DFT results

PBE+D3(BJ) gives S (P3<sub>1</sub>21) (under biaxial strain of +2.25% in the (0001) plane, other dimensions fixed) a theoretical minimum direct band gap of 2.260 eV. HSE06@PBE predicts that HfZr3O8 (Cmmm) (at 6 GPa) has a theoretical band gap E<sub>g</sub> of 5.49 eV. SevenNet-l3i5 (machine-learned potential) gives CaBi<sub>2</sub>SnO<sub>6</sub> (R-3) a Voigt–Reuss–Hill shear modulus of 41.42 GPa, an E<sub>VRH</sub> of 104.4 GPa, a C<sub>11</sub> of 145.9 GPa, a C<sub>12</sub> of 66.19 GPa, a C<sub>13</sub> of 29.65 GPa and a C<sub>33</sub> of 122.1 GPa. SCAN gives HfGeO4 (P321) (at 0.5 GPa) a conduction-band effective mass of 0.60 m0. r2SCAN gives PtNi<sub>3</sub> (Cmmm) a theoretical band gap E<sub>g</sub> of 0.00 eV. PBE predicts that GeHf<sub>5</sub>N<sub>8</sub> (I-4) (biaxial ε<sub>∥</sub> = -1.5%, (001) plane) has an average volume per atom of 14.8 A^3/atom. r2SCAN predicts that corundum-type Mg<sub>4</sub>Ta<sub>2</sub>O<sub>9</sub> (biaxial ε<sub>∥</sub> = -1.2%, (11-20) plane) has an average volume per atom of 10.6 A^3/atom. When unstrained Mg4Ta2O9 (P-3c1) is measured, the volume is 10.82 Å³/atom (diffraction). PBE predicts that AuSbSn<sub>2</sub>O<sub>6</sub> (Pmm2) (remark: doubtful) has an orientationally averaged effective hole mass (harmonic average) of 1.346 m0.